Computed values

compound; symmetry; case; experimental value; method; volume [Å³ per atom]
trigonal In2Al4N3As3; P3m1, #156; -; -; hybrid DFT (HSE06); 17.8
Ga2S2Te; I41md; -; -; DFT-LDA; 24.2
tetragonal MgInGaTe4; I-4, #82; -; -; DFT (r2SCAN); 34.1
orthorhombic Sn2Si3; Imm2, #44; P = 1.5 GPa; -; GFN1-xTB (tight binding); 25.5
cubic Nb3CrC4; Pm-3m, #221; -; -; SCAN+rVV10; 10.8
hexagonal ScRh3; P6_3/mmc, #194; -; ScRh3 (Pm-3m): volume 14.83 Å³/atom (diffraction); hybrid DFT (HSE06); 14.7
Ba3MgO; Pm-3m; -2% biaxial strain in the (001) plane; -; SevenNet-0 (machine-learned potential); 35.4
monoclinic Cd3HgZn2TeSe5; Cm, #8; -; -; Stillinger-Weber (force field); 27.0